Al2Ru (P4/mmm, No. 123) by GGA-PBEsol → Debye temperature from elastic wave velocities 557.6 K [measured: Al2Ru (orthorhombic TiSi2 type, Fddd): Debye temperature 520 K (ceramic, from elastic constants, ultrasonic pulse echo)]
Mg2SnSiP4 (I-4, No. 82) by GGA-PBEsol → Debye temperature from elastic wave velocities 370.0 K
Y2SiS (P4/mmm, No. 123) by DFT-LDA → Debye temperature from elastic wave velocities 415.1 K
BaLa2HfO6 (R3, No. 146) by GGA-PBEsol → Debye temperature from elastic wave velocities 307.9 K
Zn3SeTe2 (Cc, No. 9) by GGA-PBEsol → Debye temperature from elastic wave velocities 238.6 K
CaWS4 (I41/a) by GGA-PBEsol → Debye temperature from elastic wave velocities 208.7 K
YLu2ScO6 (P1) by r2SCAN meta-GGA → Debye temperature from elastic wave velocities 447.2 K
ZrWB4 (Immm, No. 71) by GGA-PBEsol → Debye temperature from elastic wave velocities 750.4 K
Ba2ZnIn (P4/mmm) by GGA-PBEsol → Debye temperature from elastic wave velocities 174.9 K
Mg5SSe4 (R3m, No. 160) by GGA-PBEsol → Debye temperature from elastic wave velocities 256.3 K
MgZnGa4O8 (F-43m, No. 216) by GFN1-xTB (tight binding) → Debye temperature from elastic wave velocities 400.4 K
V2Al3 (C2/m, No. 12) by GGA-PBEsol → Debye temperature from elastic wave velocities 623.2 K
HgCd2ZnTe4 (I-4, No. 82) by GGA-PBEsol → Debye temperature from elastic wave velocities 166.3 K
Pd2AuAl (P4/mmm) by GGA-PBEsol → Debye temperature from elastic wave velocities 282.6 K
Sr2AuSb (P4/mmm, No. 123) by PET-OMat-S (machine-learned potential) → Debye temperature from elastic wave velocities 183.5 K
ZrAuIn2 (P4/mmm) by GGA-PBEsol → Debye temperature from elastic wave velocities 263.6 K